## triclinic GaTe2S4Cl3 in P-1, triclinic
r2SCAN+D4 results
cell volume per atom: 29.7 Å^3/atom

## tetragonal SrNi2Zn2 in I4/mmm, tetragonal
r²SCAN results
magnetic moment per atom: 0.00 μB/atom

## orthorhombic LiBO2 in Pmc21, orthorhombic
HSE results
cell volume per atom: 7.1 Å^3/atom
lab value: LiBO2 (P21/c): volume = 9.26 Å³/atom (diffraction)

## HfFe4P2 in P42/mnm, double counting: fixed, kelvin: 600
PBEsol+DMFT at 600 K with a fixed double counting results
magnetic-ion contribution to the states at the poorer edge of the DMFT gap (0 if there is no gap or a wide band sets it): 0.0 %

## La2CrMoO6 in I4/m
GGA-PBE results
magnetic moment per atom: 0.00 μB/atom

## rhombohedral Li5CdSnSb in R3m, rhombohedral
r2SCAN+rVV10 results
E_compound − E_competing phases: 27 meV atom⁻¹

## orthorhombic Cs2Mg3S4 in C222, orthorhombic
HSE results
formation energy from the elements: -1.48 eV/atom

## rhombohedral CrCl3
r2SCAN+U+rVV10 results
volumetric mass density: 2.96 g/cm3
E_compound − E_competing phases: -293 meV atom⁻¹
lab value: CrCl3 (hexagonal): density = 2.87 g/cm³ (298 K)

## monoclinic TaTe2Cl6 in C2/m, monoclinic
r2SCAN+rVV10 results
cell volume per atom: 30.2 Å^3/atom
lab value: TaTe2Cl6 (P-1): volume = 28.74 Å³/atom (diffraction)

## orthorhombic Ba2NiH6 in Cmce, orthorhombic
r²SCAN results
cell volume per atom: 13.7 Å^3/atom

## LiAuF4 in I4/mcm
r2SCAN+rVV10 results
magnetic moment per atom: 0.00 μB/atom

## orthorhombic TiIrGa in Pnma, orthorhombic
r²SCAN results
volumetric mass density: 11.26 g/cm3
E_compound − E_competing phases: 102 meV atom⁻¹
E_coh: 5.65 eV/atom
DOS at EF: 0.20 per eV per atom